Calculated properties

| Compound | Space group | Theory | Result | experiment |
|---|---|---|---|---|
| IrSeI | F-43m, cubic | r2SCAN+D4 | magnetization M 0.00 Bohr magnetons per atom | - |
| LiNiPO4 | Cmcm | HSE06 | calculated smallest valence-to-conduction band separation at the same k-point 5.30 eV; density 3.98 g/cc; energy relative to competing phases 5 meV per atom | LiNiPO4 (Pnma): optical gap = 5.1 eV (powder, main absorption edge in diffuse reflectance) |
| TiY2B4N | P6_3/mmc, hexagonal | r²SCAN | shear modulus 178 GPa; tensile modulus 408 GPa | - |
| ZnKN | Cmcm, orthorhombic | r²SCAN | calculated band gap Eg 1.06 eV | - |
| Ni2CaSi | R-3m, rhombohedral | r²SCAN | E_f -0.51 eV per atom | - |
| MnCu2O4 | P2_1/c, monoclinic | r²SCAN | magnetization M 0.14 Bohr magnetons per atom | - |
| perovskite KCuF3 | I4/mcm | constrained RPA (on PBEsol's bands without spin) | on-site Coulomb repulsion U in the frontier d bands from constrained RPA 8.1 eV; intra-atomic exchange parameter J_cRPA for the frontier d states 0.61 eV; cRPA U/W ratio of the frontier d bands 3.17; interionic electron-transfer cost normalised to the hopping-induced spread of the orbitals 3.46 | - |
| SnGaKSe4 | P2, monoclinic | r²SCAN | density 4.11 g/cc; E_coh 3.23 eV per atom | SnGaKSe4 (γ, cubic, Pa-3): density = 4.347 g/cm³ (X-ray density) |
| NiLiF3 | Pnma, orthorhombic | r²SCAN | density 4.12 g/cc; E_coh 4.37 eV per atom | - |
| Pt3Tl2Se4 | Fmmm, orthorhombic | HSE06 | calculated band gap Eg 0.76 eV | - |
| CsCrBr3 | C2/c | r2SCAN+U+rVV10 | density 4.47 g/cc; energy relative to competing phases -35 meV per atom | - |
| BiKF4 | I4_1/amd, tetragonal | PBE | magnetization M 0.00 Bohr magnetons per atom | - |